HSE06 with spin-orbit coupling predicts that K3InAs2 (Ibam, No. 72) has a computed energy band gap of 1.23 eV.
DD-RSH-CAM with spin-orbit coupling predicts that ordered GeTe0.25Se0.75 (Pmn21, No. 31) has a computed energy band gap of 0.64 eV.
r2SCAN+rVV10 gives Mg2SnGeP4 (I-4, No. 82) a computed energy band gap of 1.82 eV.
HSE06 predicts that LiC5H3O4N2·H2O (P1, No. 1) has a computed energy band gap of 4.34 eV.
r2SCAN+rVV10 gives Ca9Sn3O2 (P-3m1, No. 164) a computed energy band gap of 0.30 eV.
HSEsol predicts that Na2SiO3 (Cmc21, No. 36) has a computed energy band gap of 5.72 eV.
GW (G₀W₀@r2SCAN) predicts that SrMg2As2 (P-3m1) (start: r²SCAN) has a computed energy band gap of 2.41 eV.
HSE06 predicts that β-HfNBr has a computed energy band gap of 2.78 eV.
GW (G₀W₀@r2SCAN) predicts that Ag2ZnGeTe2Se2 (P1) (start: r²SCAN) has a computed energy band gap of 1.08 eV.
r2SCAN gives BaZn(BO3)F (P-6, No. 174) a computed energy band gap of 4.25 eV. When it is measured, the optical gap is 5.56 eV (UV cut-off).
B3LYP predicts that BaSrBiInO6 (F-43m, No. 216) has a computed energy band gap of 1.17 eV.
DD-r2SCANH with spin-orbit coupling gives LiAlSe2 (Pna21, No. 33) a computed energy band gap of 4.96 eV. Experimentally, it has a band gap of 3.6 eV (powder, optical band gap).
LDA predicts that Na6PdSn2 (R-3m, No. 166) has a computed energy band gap of 0.00 eV.
r2SCAN predicts that Er2Ni21B6 (Fm-3m) (remark: 4f levels left out) has a computed energy band gap of 0.00 eV.
r2SCAN+rVV10 predicts that CaMg12 (I4/mmm, No. 139) has a computed energy band gap of 0.00 eV.
HSE06 gives BSe (R-3m, No. 166) a computed energy band gap of 2.64 eV.
HSE06 gives Li2MnO2 (P-3m1, No. 164) a computed energy band gap of 4.34 eV.
HSE06 predicts that Lu2ZrO5 (C2/c, No. 15) has a computed energy band gap of 5.93 eV.
HSE06+D3 predicts that CuSbS3 (R-3) has a computed energy band gap of 1.10 eV.
HSE06 gives ZnScGaO4 (R3m) a computed energy band gap of 4.21 eV.
HSE06 gives TbBiO2Cl2 (P4mm, No. 99) (remark: 4f levels left out) a computed energy band gap of 3.89 eV.
HSE06 predicts that Ge5SeS4 (C2/m) has a computed energy band gap of 0.07 eV.
HSE06 with spin-orbit coupling predicts that Mg9Si5 (P63/m, No. 176) has a computed energy band gap of 0.17 eV.
HSE06 predicts that Sr2Mn2O5 (Pbam, No. 55) has a computed energy band gap of 3.15 eV.
HSE06 gives RbInTe (P63mc, No. 186) a computed energy band gap of 1.45 eV.
HSE06 gives ZnBe2Se3 (Cc, No. 9) a computed energy band gap of 3.53 eV.
evGW0 gives α-Y2Si2O7 a computed energy band gap of 7.94 eV.
r2SCAN+rVV10 gives ordered Mg0.75Cd0.25S (Pm-3m, No. 221) a computed energy band gap of 1.03 eV.
r2SCAN gives MgAl2Se2S2 (R-3m, No. 166) a computed energy band gap of 2.86 eV.
r2SCANh gives Zn15TlSi16As16P16 (C2, No. 5) a computed energy band gap of 0.00 eV.
r2SCAN predicts that La3Ru8B6 (Fmmm, No. 69) has a computed energy band gap of 0.00 eV. In the lab, it shows a band gap of 0 eV (a metal, no gap).
HSE06 gives pyrophanite (MnTiO3) a computed energy band gap of 3.70 eV.